monoclinic BiBaNaTe (space group P2_1/m) by r2SCAN+rVV10 -> density 5.90 g/cm³, energy above competing phases 33 meV/atom, cohesive energy 3.32 eV/atom, states at Fermi level 0.08 per eV per atom
orthorhombic MnNaSb (space group Cmcm) by r2SCAN+rVV10 -> largest atomic moment 4.13 μB, magnetisation 0.00 T, lead of parallel spins over the best other order -325 meV per magnetic atom; vs measured: MnNaSb (PbFCl type, P4/nmm): ordered moment 4.08 μB (for Mn, extrapolated to 0 K)
tetragonal zirconium trifluoride (space group P4/n) by DFT (r2SCAN) -> formation energy -3.7 eV per atom; vs measured: ZrF3 (phase not stated): formation enthalpy -1442 kJ/mol
cubic Be2K2O3 (space group I2_13), gap: G0W0 by the Bethe-Salpeter equation (on r2SCAN's bands, from G0W0's gap) -> calculated photon energy of the first bright exciton (counted from G0W0's gap) 5.16 eV
trigonal ScKTe2 (space group P3m1) by r2SCAN+rVV10 (remark: without LO-TO splitting) -> highest zone-center phonon 241 cm⁻¹
orthorhombic Cd(HCO2)2 (space group Imm2) by DFT (r2SCAN) -> magnetic moment 0.0 μB per atom
tetragonal CuTh2 (space group I4/mcm) by linear response in PBEsol -> electron-phonon coupling λ 0.76
monoclinic antimonyl chloride (space group P2_1/m) by r2SCAN+D4 -> density 4.18 g/cm³, energy above competing phases 30 meV/atom; vs measured: SbOCl (P21/c): density 4.31 g/cm³
rhombohedral RbKI2O6 (space group R3) by hybrid DFT (HSE06) -> calculated band gap 4.1 eV
tetragonal BeThSi3 (space group I4mm) by DFT (r2SCAN) -> volume 17 Å³ per atom
hexagonal Al2CoZr6 (space group P-62m) by r2SCAN, from the Fermi surface -> mean plasma frequency 3.54 eV
tetragonal HgLiS (space group I4/mmm) by vdW-DF-cx -> volume 30 Å³ per atom
Na2Li3Hg2Bi5 (space group I4mm) by r2SCAN+rVV10 -> magnetic moment 0.0 μB per atom
tetragonal BiRb2F5 (space group P4/mmm) by DFT (r2SCAN) -> density 4.07 g/cm³, cohesive energy 3.70 eV/atom
tetragonal ZnPt5As (space group P4/mmm) by r2SCAN, for the best-conducting or the mean polarisation -> energy of the lowest plasmon for the best-conducting or the mean polarisation 21.39 eV
VBr2 (space group P-3m1) by r2SCAN+U+rVV10 -> magnetic moment 0.0 μB per atom
tetragonal ScNaS2 (space group I4_1/amd), temperature: 300, bands: hse06, carriers: holes, doping: 19 by AMSET (r2SCAN's bands fitted to HSE06's, with spin-orbit coupling) -> share of polar phonons in the pure crystal's scattering of holes at 300 K 95 %, rate at which polar phonons scatter holes in the pure crystal at 300 K 102.6 per ps, Seebeck coefficient with 10¹⁹ holes per cm³ at 300 K by AMSET 268 μV/K
LiAg3Te2 (space group Pc) by DFT (r2SCAN) -> formation energy -0.3 eV per atom
SbBr3 (space group Pnma) by r2SCAN+rVV10 -> density 4.52 g/cm³, cohesive energy 2.47 eV/atom; vs measured: SbBr3 (phase not stated): density 4.3 g/cm³ (298 K), cohesive energy 2.25 eV per atom (heats of formation)
tetragonal sodium fluoride (space group P4_2/mcm) by r2SCAN+rVV10 -> lowest optical vibration at Γ 53 cm⁻¹, highest vibration at Γ, with the longitudinal shift 429 cm⁻¹
rhombohedral CsBOS (space group R3m) by DD-r2SCANH with spin-orbit coupling -> excess of the least direct gap over the band gap by DD-r2SCANH 0.27 eV
rhombohedral digallium triselenide (space group R3m) by hybrid DFT (HSE06) -> calculated band gap 1.6 eV; vs measured: Ga2Se3 (β, Cc): band gap 2.04 eV (77 K, indirect, electroabsorption)
rhombohedral SnSbPTe (space group R3m) by a learned potential, which relaxed it where DFT didn't -> volume, as a learned potential alone relaxes it 26.69 Å³ per atom, formation energy, as a learned potential alone relaxes it -0.066 eV per atom, energy above rivals, as a learned potential alone relaxes it 90 meV per atom
tetragonal niobium phosphide (space group I4_1md) by r2SCAN+rVV10 -> formation energy -1.1 eV per atom
RhSb (space group Pnma) by DFT (r2SCAN) -> volume 19 Å³ per atom; vs measured: volume 18.26 Å³/atom (diffraction)
CsCuO2 (space group Cmcm) by DFT (r2SCAN) -> formation energy -1.1 eV per atom
CsTlI3 (space group Cm) by DFT (r2SCAN) -> formation energy -1.0 eV per atom
K2NaAlH6 (space group Fm-3m) by HSE06+D3 -> formation energy -0.4 eV per atom
calcite-type ferric borate by DFT (r2SCAN) -> calculated band gap 1.8 eV
rhombohedral In2TeSe (space group R3m) by DFT (r2SCAN) -> electron effective mass 0.14 electron masses
tetragonal rubidium metaarsenite (space group I-4) by hybrid DFT (HSE06) -> calculated least direct gap 4.68 eV
orthorhombic In2Cd2Ag4Pd (space group Fmmm) by DFT (r2SCAN) -> width of the hyperbolic range of photon energy 0.00 eV, chroma C* 5, lightness L* 86, redness a* 4, yellowness b* 3, least plasma energy over polarisations 6.77 eV